optB88-vdW run on SnNi₂Rh (P4/mmm) finished: energy of formation = -0.19 eV/atom
r2SCAN meta-GGA run on SrAl4S7 (C2/c), -1% uniaxial strain along [010] finished: energy relative to the unstrained cell = 0.474 meV/atom, uniaxial stress, positive in tension = -0.620 GPa
GGA-PBEsol run on Al3NP2 (P3m1) finished: bulk modulus = 102 GPa
r2SCAN meta-GGA run on HfMgLi₂Se₄ (P2/m) finished: density = 5.393 g/cm³, mean distance to the nearest neighbour = 2.696 Å, lattice constant a = 6.669 Å, lattice constant b = 3.848 Å, lattice constant c = 6.751 Å, β of the conventional cell = 108.8 °
optB86b-vdW+U run on PdNi₂O₄ (Cmmm) (remark: not the ground state; doubtful: it includes the strain energy of another functional's geometry) finished: energy of mixing from Ni3O4 and Pd3O4 in the Cmmm structure = -499.2 meV/atom
r2SCAN meta-GGA run on Ta2Zr3 (Fmmm) finished: volume = 20.9 Å³/atom
GFN1-xTB (tight binding) run on Al₄In₃P₇ (R3m) finished: volume = 23.5 Å³/atom
GGA-PBEsol run on YNa₃O₃ (Pm-3m) finished: bulk modulus = 90 GPa
HSE06 hybrid DFT run on Al₈P₅Sb₃ (Pm), (010) biaxial strain, ε_∥ = +2.25%, ε_⊥ = 0 finished: lowest optical phonon at the zone centre (negative if imaginary) = 53.42 cm⁻¹
HSEsol run on In₄B₂N₄AsP (Cm) finished: computed band gap = 0.35 eV
r2SCAN meta-GGA run on 3R-InAgO₂, uniaxially strained by +2% along [11-20] finished: volume = 15.0 Å³/atom; vs observed: unstrained InAgO2 (R-3m): volume = 14.63 Å³/atom (diffraction)
GGA-PBEsol run on LaLi₂AgP₂ (P-3m1) (remark: doubtful: the gap is so narrow that the bands may be inverted) finished: hole mass (harmonic mean over directions) = 0.414 m_e
OFR2 run on InScN₂ (Pmmn) finished: mean electron mass = 0.32 m_e
MACE-MPA-0 (machine-learned potential) run on Na₆B₂AsP₃ (R3) finished: volume = 22.7 Å³/atom
PET-MAD-S 1.6 (machine-learned potential) run on Ga₅PAs₄ (I-4m2), +0.8% equibiaxial strain in (001) finished: energy relative to the unstrained cell = 0.954 meV/atom, mean in-plane stress, positive in tension = 0.852 GPa
TASK run on CdSr₃C₄N₈ (R-3m) (remark: doubtful) finished: hole mass (harmonic mean over directions) = 1.417 m_e
DFT-LDA run on ZnYP (P-6m2) finished: density of states within about 0.2 eV of the Fermi level = 0.120 states/eV per atom
PET-OMat-S (machine-learned potential) run on PdIr (P4/mmm) finished: bulk modulus = 249 GPa
PET-OMat-S (machine-learned potential) run on vacancy-ordered double perovskite Cs2HfBr6 (Fm-3m) finished: volume = 39.4 Å³/atom
r2SCAN meta-GGA run on WZ InP, -1.6% equibiaxial strain in (11-20) finished: strain normal to the (11-20) plane = 1.240 %
DFT-LDA run on MnGa2S4 (P-3m1) (remark: not the ground state) finished: density of states within about 0.2 eV of the Fermi level = 0.236 states/eV per atom, spin polarisation near the Fermi level = 37.84 %, largest spin moment on one atom = 4.106 μB
r2SCAN meta-GGA run on AlNaPoTe (Ima2) finished: mean electron mass = 0.29 m_e
r2SCAN meta-GGA run on RbMgAs3O6 (R3) finished: lowest optical phonon at the zone centre (negative if imaginary) = 58.15 cm⁻¹, mean electronic relative permittivity = 2.980, long-wavelength refractive index (mean over directions) = 1.726, birefringence (extraordinary less ordinary index) = 0.118
r2SCAN meta-GGA run on Nb₅Ge (Cmmm) finished: volume = 17.5 Å³/atom